Calculated properties

rhombohedral ordered Ga₀.₃₇₅Al₀.₆₂₅Sb [R3m, #160] by r²SCAN -> conduction-band effective mass 0.07 mₑ
rhombohedral CNNaO [R3m, #160], at 10 GPa by GGA-PBEsol -> lowest Γ-point phonon frequency excluding acoustic modes (imaginary reported as negative) 170.6 cm-1
orthorhombic CsHO [Cmc2₁, #36], +3% (001) biaxial strain by DD-r2SCANH -> theoretical E_g 7.34 eV
orthorhombic CuGaSSe [I2₁2₁2₁, #24] by PBEsol+U -> mean atomic volume 19.8 Å^3/atom
orthorhombic ordered Cd₀.₅Mg₀.₅S₀.₂₅Te₀.₇₅ [Pmm2, #25] by r²SCAN -> heat of formation -0.89 eV per atom
Li2MgSnSe3S [P1] by r²SCAN -> heat of formation -1.14 eV per atom
orthorhombic Al₄CO₄ [Cmc2₁, #36], -0.5% (001) biaxial strain by r²SCAN -> unit-cell edge length a 5.709 Å, b-axis lattice constant 8.496 Å, lattice parameter c 9.134 Å, crystallographic density D_x 2.758 g/cm3, ⟨d_NN⟩ 1.796 Å, distance from carbon to the closest atom in its first coordination shell 1.893 Å; vs expt.: Al4CO4 (Cmc21): a = 5.76, b = 8.537, c = 9.121 Å (diffraction, on the paper's own axes)
rhombohedral Cu₄PSi [R-3m, #166] by HSE -> C33 181.3 GPa, C44 38.05 GPa, ν_VRH 0.352, isotropic aggregate V_P 5.162 km s⁻¹, polycrystalline transverse sound velocity 2.464 km s⁻¹, Debye temperature Θ_D from the average sound velocity 342.6 K
tetragonal CaHfIr [P4/nmm, #129] by DFT-LDA -> mean atomic volume 23.0 Å^3/atom
AlBNP [Pmm2] by HSE -> theoretical E_g 0.00 eV
V10NiPt [P-1] by GAM -> DOS within ~0.4 eV of E_F 1.051 states/eV per atom
tetragonal Al₃CuPtRh [I4/mmm, #139] by DFT-LDA -> DOS within ~0.4 eV of E_F 0.379 states/eV per atom
cubic HfO₂ [Pa-3, #205] by HSE -> mean atomic volume 11.5 Å^3/atom; vs expt.: HfO2 (P21/c): volume = 11.53 Å³/atom (diffraction)
trigonal MoN₂Zr [P312, #149] by TPSS -> mean atomic volume 11.2 Å^3/atom
AgSnSb [F-43m], +0.75% uniaxial strain along [001] by DFT-LDA -> E_strain 0.044 meV/atom, uniaxial stress (tension positive) 0.237 GPa
Pd2AlGa [P4/mmm] by DFT-LDA -> lowest Γ-point phonon frequency excluding acoustic modes (imaginary reported as negative) 87.21 cm-1
orthorhombic CrTi₂ [Cmcm, #63], uniaxially strained by +1.2% along [010] by TPSS -> DOS within ~0.2 eV of E_F 1.427 states/eV per atom
rhombohedral ordered MgHf₀.₅Ti₀.₅O₃ [R3, #146] by PBEsol+DMFT -> theoretical E_g 5.05 eV
BaPdO3 [P63mc] by optB88-vdW -> theoretical E_g 1.37 eV
tetragonal IrSrTi [P4/nmm, #129] by r²SCAN -> ρ_0λ along c 64.36 10⁻¹⁶ Ω m²
tetragonal CsIN₃Rb [P42₁2, #90] by GGA-PBEsol (remark: doubtful) -> directionally averaged hole effective mass (harmonic mean) 1.323 mₑ
tetragonal Cs₂O₄Te [I4/mmm, #139] by GGA-PBEsol (remark: doubtful: it relaxed to a cell whose proportions differ from the given one's by over 8%) -> directionally averaged hole effective mass (harmonic mean) 1.633 mₑ, G_VRH 29.35 GPa, polycrystalline Young's modulus (Hill) 71.30 GPa, C11 148.3 GPa, C12 25.90 GPa
cubic BiIn₄P₃ [P-43m, #215] by GGA-PBEsol -> heat of formation -0.07 eV per atom
trigonal ordered PtSSe₀.₅Te₀.₅ [P3m1, #156] by rVV10 -> theoretical E_g 0.00 eV